First-principles data

AlCo$_2$Zr (P4/mmm), P4/mmm order with 67% unlike pairs; hybrid DFT (HSE06) (remark: doubtful: it includes the strain energy of another functional's geometry); total-energy difference E − E(ordered Fm$\bar{3}$m): 96.91 meV per atom
AsCd$_6$K$_3$P$_5$Rb$_3$ (P31m); DFT (r2SCAN); ΔH$_f$: -0.47 eV per atom
Pb5S2SeTe2 (I4mm), at 4 GPa; hybrid DFT (HSE06); lattice constant a: 4.314 angstrom; unit-cell parameter c: 30.53 angstrom; calculated density: 8.384 g cm⁻³; average nearest-neighbor distance ⟨d$_{NN}$⟩: 2.942 angstrom; minimum first-shell coordination distance d$_{min}$ of Pb: 2.847 angstrom; maximum first-shell Pb–neighbour separation r$_{max}$: 3.275 angstrom
C7H5NS5 (P-1), -1% uniaxial strain along [100]; rVV10; atomic volume: 13.7 Å³/atom
Mo$_3$Pt$_5$ (P4/mmm); r2SCAN+D3(BJ); DOS near E$_F$ (about ±0.2 eV): 0.685 states/eV per atom
Co$_7$Ti (P$\bar{6}$m2), +1.5% biaxial strain in the (0001) plane, other dimensions held; DFT-PBEsol (remark: doubtful); DOS near E$_F$ (about ±0.2 eV): 1.093 states/eV per atom; spin polarisation in the vicinity of the Fermi level: -58.93 %; largest local magnetic moment (spin contribution): 1.551 μ_B; E$_{strain}$: 7.609 meV per atom; mean in-plane normal stress in the tension-positive convention: 7.285 GPa
Cd$_4$HgMgSe$_4$Te$_2$ (Pmm2), at 4.5 GPa; optB88-vdW (remark: doubtful: the cell isn't fully relaxed); calculated band gap E$_g$: 0.42 eV
monoclinic AgCNS; hybrid DFT (HSE06); calculated band gap E$_g$: 3.53 eV [experimental value: AgCNS (C2/c): band gap = 3.4 eV (powder, nanostructure, diffuse reflectance)]
ordered Sc$_{4.5}$Al$_{1.5}$N (P$\bar{3}$m1), at 4 GPa; DFT (LDA) (remark: doubtful: the average over energy may be far from the value at the Fermi level itself, and can even change the other way); DOS near E$_F$ (about ±0.4 eV): 0.752 states/eV per atom
AsClSr$_2$ (R$\bar{3}$m); DFT (LDA) (remark: without LO-TO splitting); highest Γ-point phonon frequency: 170 cm⁻¹
rhombohedral perovskite AlLaO$_3$; DFT (r2SCAN); calculated band gap E$_g$: 4.40 eV [experimental value: band gap = 5.6 eV (single crystal, optical measurement)]
PdPt$_4$U (F$\bar{4}$3m); SevenNet-l3i5 (machine-learned potential); ΔH$_f$: -0.57 eV per atom
CuAu-I ordered In$_{0.5}$Ga$_{0.5}$As (P$\bar{4}$m2); DFT (r2SCAN); atomic volume: 25.5 Å³/atom
Au$_3$O$_4$P (I$\bar{4}$2m); hybrid DFT (HSE06); calculated band gap E$_g$: 0.00 eV
Co$_7$CuTa$_3$Ti (P3m1); PET-OMat-S (machine-learned potential); atomic volume: 12.7 Å³/atom
AgAsI$_6$Li$_2$ (R$\bar{3}$), at 6 GPa; B3PW91; calculated lowest direct bandgap: 3.046 eV
Ge$_6$Pt$_7$Zr$_4$ (Im$\bar{3}$m); DFT (r2SCAN); ΔH$_f$: -0.76 eV per atom
Pb5STe4 (Imm2); DFT (r2SCAN); calculated density: 7.769 g cm⁻³; average nearest-neighbor distance ⟨d$_{NN}$⟩: 3.087 angstrom; lattice constant a: 4.543 angstrom; unit-cell edge length b: 32.06 angstrom; unit-cell parameter c: 4.632 angstrom; average distance from the Pb site to the atoms in its nearest-neighbour shell: 3.209 angstrom
ordered Mg$_{0.5}$Cd$_{0.5}$Se$_{0.5}$Te$_{0.5}$ (R3m); DFT-PBEsol (remark: without LO-TO splitting); highest Γ-point phonon frequency: 246 cm⁻¹
Nb$_{10}$W (C2/m); DFT-PBEsol; atomic volume: 17.3 Å³/atom
CrRh$_2$S$_4$ (Fd$\bar{3}$m); AM05+SOC; DOS near E$_F$ (about ±0.4 eV): 0.637 states/eV per atom; largest local magnetic moment (spin contribution): 3.182 μ_B; maximum absolute m$_{orb}$ over all atomic sites: 0.015 μ_B
FePSe (P2$_1$/c), +0.75% uniaxial strain along [001]; DFT (r2SCAN) (remark: doubtful: the gap is so narrow that the bands may be inverted); harmonic mean of the directional hole effective masses: 1.068 mₑ
α-MoO$_3$; M06-2X; calculated lowest direct bandgap: 7.191 eV [experimental value: MoO3 (orthorhombic alpha-MoO3, Pnma): smallest direct gap = 3.2 eV (nanostructure, diffuse reflectance spectroscopy)]
CaLu2TiP4 (P2/m); hybrid DFT (HSE06) (remark: doubtful: it includes the strain energy of another functional's geometry); ΔH$_f$: -1.36 eV per atom
Au$_2$Zr$_3$ (I4/mmm); HISS+SOC; DOS near E$_F$ (about ±0.2 eV): 0.817 states/eV per atom
Ga$_2$NSn$_2$Y$_2$ (I4/mmm); DFT-PBEsol; DOS near E$_F$ (about ±0.2 eV): 0.362 states/eV per atom
bixbyite O$_3$Y$_2$; TPSS; calculated lowest direct bandgap: 4.303 eV [experimental value: band gap = 5.6 eV (approximate value)]
CaSe$_5$Sn$_4$ (R$\bar{3}$m), +2.4% shear strain between [0001] and [11-20]; hybrid DFT (HSE06); calculated band gap E$_g$: 0.22 eV
Pd$_3$Si$_4$ (R$\bar{3}$m); PET-MAD-S 1.6 (machine-learned potential); atomic volume: 15.7 Å³/atom
Ag$_3$Se$_4$Te (Cmmm); DFT-PBEsol (remark: doubtful); DOS near E$_F$ (about ±0.4 eV): 0.430 states/eV per atom
ordered Ta$_{0.2}$Nb$_{0.8}$N (R$\bar{3}$m), at 1.5 GPa; DFT (r2SCAN); DOS near E$_F$ (about ±0.2 eV): 0.453 states/eV per atom
Ag$_3$Pd$_3$Sn$_2$ (R3m), +2.25% shear strain between [0001] and [1-100]; WC; DOS near E$_F$ (about ±0.2 eV): 0.329 states/eV per atom; E$_{strain}$: 0.763 meV per atom; τ: 0.655 GPa